DFT results

Within r2SCAN+rVV10, Sb₁₄B₁₉N₁₉Te₁₄S₇ in P3 is found to have a volume of 19.8 Å³/atom.

Within r²SCAN, NiB₈ in P1̄ is found to have a volume of 7.5 Å³/atom.

AgFe₃ in Pm3̄m was studied in r²SCAN, where its volume equals 13.4 Å³/atom.

Experimentally, MnO2H2 (P-3m1) has a volume of 8.20 Å³/atom (300 K, diffraction). Within r2SCAN+U, brucite-type MnO₂H₂ is found to have a volume of 9.0 Å³/atom.

Within GGA-PBEsol, Ni₆FeB₃ in P6₃mc is found to have a volume of 8.9 Å³/atom.

ordered Hg₀.₄Zn₀.₆Te in P6̄m2 was studied in r2SCAN+rVV10, where its volume equals 31.0 Å³/atom.

OsTcSb₄ in P2/m was studied in r²SCAN, where its volume equals 22.1 Å³/atom.

Al₂Co₂Si in P4̄c2 was studied in r²SCAN, where its volume equals 12.3 Å³/atom.

When LiYO2 (P21/c) is measured, the volume is 12.87 Å³/atom (diffraction). LiYO2 in Pnma was studied in r²SCAN, where its volume equals 12.4 Å³/atom.

Within r²SCAN, Zr3BN5 in Pnma is found to have a volume of 11.7 Å³/atom.

In₄PdSr in Cmcm was studied in r²SCAN, where its volume equals 24.7 Å³/atom.

Within r2SCAN+U, ZrCrCoO₅ in Cc is found to have a volume of 11.0 Å³/atom.

Within r²SCAN, Ti₁₁BiN₁₁ in I4/mmm is found to have a volume of 10.6 Å³/atom.

Nb₅Cu₃Ba₈O₂₄ in Amm2 was studied in r²SCAN, where its volume equals 13.8 Å³/atom.

In the lab, WFeSr2O6 (P21/c) shows a volume of 12.57 Å³/atom (diffraction). Within r2SCAN+U, WFeSr₂O₆ in P2₁/c is found to have a volume of 12.7 Å³/atom.

Y2Cu3As4 in P21/m was studied in r2SCAN+rVV10, where its volume equals 17.7 Å³/atom.

Within r²SCAN, Ge₂TaO₆ in R3̄ is found to have a volume of 12.2 Å³/atom.

Within r²SCAN, NbSiO₄ in I4/mcm is found to have a volume of 9.4 Å³/atom.

NbBiSb₂Te₆ in C2/m was studied in r2SCAN+rVV10, where its volume equals 32.8 Å³/atom.

GaSb₃O₆ in P2₁/c (nonmagnetic calculation) was studied in r2SCAN+U+rVV10, where its volume equals 14.6 Å³/atom.

Within r2SCAN+rVV10, SnGd₂O₄ in C2/c is found to have a volume of 15.7 Å³/atom.

Within r²SCAN, IrCaGe₂ in Cmcm is found to have a volume of 19.0 Å³/atom.

TaVWCrAgAl in P3m1 was studied in r²SCAN, where its volume equals 15.8 Å³/atom.

In experiments on AuMn2 (I4/mmm), the volume is 15.76 Å³/atom (diffraction). AuMn₂ in I4/mmm was studied in r²SCAN, where its volume equals 15.6 Å³/atom.

Within r2SCAN+rVV10, SnCr₂Te₅ in P2₁/m is found to have a volume of 27.4 Å³/atom.

Fe₅S₈ in P2 was studied in r2SCAN+rVV10, where its volume equals 16.6 Å³/atom.

AuPd₄V₂ in C2/m was studied in r²SCAN, where its volume equals 14.9 Å³/atom.

Within r²SCAN, WBa₂S₅ in I4/mcm is found to have a volume of 24.6 Å³/atom.

Bi₂PdMg in P3m1 was studied in r2SCAN+rVV10, where its volume equals 26.0 Å³/atom.

Within r2SCAN+rVV10, Ti₂OSe₂ in P4/mmm is found to have a volume of 21.8 Å³/atom.

Within r²SCAN, GaZrAg₂ in Pmm2 is found to have a volume of 18.4 Å³/atom.

Measurements on CaB2O4 (Pccn) find a volume of 10.35 Å³/atom (diffraction). CaB₂O₄ in P2₁ was studied in r²SCAN, where its volume equals 9.0 Å³/atom.